Computed values

SCAN gives TaNbHfN$_{3}$ in Amm2, no. 38 (remark: doubtful: it includes the strain energy of another functional's geometry) a ΔH$_{f}$ of -1.40 eV/atom. MACE-MPA-0 (machine-learned potential) gives orthorhombic BaTiO$_{3}$ (under uniaxial strain of +2% in the [010] direction) a strain-induced change in total energy of 2.472 meV/atom and a uniaxial tensile stress (negative in compression) of 2.797 GPa. r2SCAN+rVV10 gives TaMoTe$_{4}$ in P-6m2, no. 187 a mean density of states in a window of roughly ±0.2 eV centred on E$_{F}$ of 0.484 states/eV per atom. GGA-PBEsol predicts that CeC$_{3}$O$_{6}$H$_{3}$ in R3m, no. 160 (biaxially strained by -2% in the (0001) plane) has a degree of spin polarisation around E$_{F}$ of 90.35 %, a highest spin moment of any atom of 0.948 μB, a strain-induced change in total energy of 4.334 meV/atom and a mean in-plane normal stress in the tension-positive convention of -3.044 GPa. GW (G₀W₀@PBE) predicts that BeY$_{3}$PS$_{4}$ in P-43m, no. 215 has a calculated band gap of 2.66 eV. Experiment gives CuTaS3 (Pnma) an optical gap of 1.0 eV (roughly, at an unstated temperature, by diffuse reflectance, on a powder). optB88-vdW gives CuTaS3 in Pnma (+2% biaxial strain in the (001) plane, other dimensions held) a calculated band gap of 0.50 eV. GGA-PBEsol gives W2MoN3 in R3 (-1.6% biaxial strain in the (0001) plane) a unit-cell edge length a of 4.942 Å, a c of 19.25 Å, a theoretical density of 12.37 g/cm3, a mean NN distance of 1.988 Å, a min. W–1NN distance of 1.980 Å and a maximum distance from W to its first-shell neighbors of 2.061 Å. MACE-MPA-0 (machine-learned potential) predicts that Fe5ZnO8 in F-43m (-0.5% uniaxial strain along [111]) (remark: not the ground state) has a strain-induced change in total energy of 0.174 meV/atom and a uniaxial tensile stress (negative in compression) of -0.972 GPa. GGA-PBEsol predicts that W$_{3}$Re in Pm-3n, no. 223 has a ΔH$_{f}$ of 0.03 eV/atom. GGA-PBEsol gives CuGaCr2Se6 in R3 a mean density of states in a window of roughly ±0.2 eV centred on E$_{F}$ of 0.343 states/eV per atom, a degree of spin polarisation around E$_{F}$ of 54.14 % and a highest spin moment of any atom of 2.530 μB. GGA-PBEsol gives a freestanding sheet of InS (-2.4% uniaxial strain along the shortest lattice vector) an ionization potential of 6.44 eV. GGA-PBE gives BaPbHf$_{2}$O$_{6}$ in Pmm2, no. 25 a volume of 14.6 Å3/atom. GGA-PBEsol predicts that BaCaSn$_{2}$O$_{6}$ in P4/mmm, no. 123 has a volume of 13.5 Å3/atom. HSE gives BaAuInAs$_{2}$ in P3m1, no. 156 a calculated band gap of 0.00 eV. GGA-PBE predicts that BaCaCd4Sb4 in P2/m (+1.5% uniaxial strain along [010]) has a maximum distance from Ca to its first-shell neighbors of 3.408 Å and a ⟨ε$_{⊥}$⟩ of -0.423 %. GGA-PBEsol predicts that CdSnPSb in R3m, no. 160 (at 2 gigapascals) has a relative volume variation of -3.680 %. GGA-PBEsol predicts that Y$_{2}$InGaO$_{6}$ in P-3m1, no. 164 has a softest optical mode frequency at q = 0 (negative if unstable) of -114.7 cm⁻¹. GGA-PBE gives BaSrTi$_{2}$Se$_{6}$ in P4/mmm, no. 123 (at 4 gigapascals) a volume of 24.3 Å3/atom. MACE-MPA-0 (machine-learned potential) gives WRe in Pm-3m, no. 221 (remark: without LO-TO splitting) a top zone-centre optical mode of 97 cm⁻¹. GGA-PBEsol gives Ti$_{3}$NiSi$_{4}$ in Pm, no. 6 a ΔH$_{f}$ of -0.63 eV/atom. In the lab, SiO2 (P3221) shows a volume of 13.03 Å³/atom (diffraction). PBE+D3 gives fluorite-type SiO2 in Fm-3m a volume of 8.1 Å3/atom. GGA-PBEsol predicts that ScMnNi$_{2}$P$_{2}$ in Pmn2$_{1}$, no. 31 (biaxially strained by +2% in the (001) plane) has a volume of 12.8 Å3/atom. As measured, Lu2FeGa8 (P4/mmm) has a = 4.195, c = 11 Å (Ho2CoGa8 type). GGA-PBE gives Lu2FeGa8 in P4/mmm a theoretical density of 8.255 g/cm3, a mean NN distance of 2.733 Å, a unit-cell edge length a of 4.188 Å, a c of 11.05 Å and an average Fe-site bond length (8 nearest neighbors) of 2.461 Å. Stillinger-Weber (force field) predicts that Hg$_{2}$SSe in P3m1, no. 156 (biaxially strained by -2.25% in the (0001) plane) has a strain-induced change in total energy of 8.546 meV/atom and a mean in-plane normal stress in the tension-positive convention of -2.327 GPa. PET-OMat-S (machine-learned potential) gives Co6HfSiGe5 in P6mm a softest optical mode frequency at q = 0 (negative if unstable) of -115.1 cm⁻¹. SevenNet-l3i5 (machine-learned potential) gives GaYBN$_{3}$ in P3m1, no. 156 (remark: without LO-TO splitting) a top zone-centre optical mode of 1048 cm⁻¹. Experiment gives GaP (F-43m) a volume of 20.24 Å³/atom (diffraction). GGA-PBEsol predicts that zinc-blende GaP in F-43m has a volume of 20.1 Å3/atom. PET-OMat-S (machine-learned potential) gives wurtzite AlSb (under uniaxial strain of -2.25% in the [0001] direction) a softest optical mode frequency at q = 0 (negative if unstable) of 45.73 cm⁻¹. r²SCAN predicts that ScCuSTe in Pmm2, no. 25 (ε = -3% along [001], all other strain components zero) has a softest optical mode frequency at q = 0 (negative if unstable) of 75.48 cm⁻¹. PET-OMat-S (machine-learned potential) predicts that FeCr2O4 in Fd-3m (+2% uniaxial strain along [110]) has a strain-induced change in total energy of 2.503 meV/atom and a uniaxial tensile stress (negative in compression) of 3.061 GPa. MACE-MPA-0 (machine-learned potential) predicts that Sc$_{2}$AlN$_{3}$ in P-3m1, no. 164 (under uniaxial strain of +3% in the [1-100] direction) (remark: without LO-TO splitting) has a top zone-centre optical mode of 672 cm⁻¹. GGA-PBEsol predicts that Ba2TiMnO6 in Fm-3m (remark: not the ground state) has a ΔH$_{f}$ of -2.76 eV/atom.